Formula  Space group  System  Method  Volume [Å³ per atom]  measured
TaLaO<sub>4</sub>  C2/c  -  PET-OMAD-S (machine-learned potential)  14  TaLaO4 (Cmc21): volume 13.61 Å³/atom (diffraction)
MnP-type PtGe  -  +1.6% equibiaxial strain in (001)  MACE-MPA-0 (machine-learned potential)  17  unstrained PtGe (Pnma): volume 16.14 Å³/atom (diffraction)
CuPTe2  R-3m  -  PET-OMat-S (machine-learned potential)  22  -
rutile TiO<sub>2</sub>  -  -1.5% equibiaxial strain in (001)  PBEsol  10  unstrained TiO2 (P42/mnm): volume 10.40 Å³/atom (diffraction)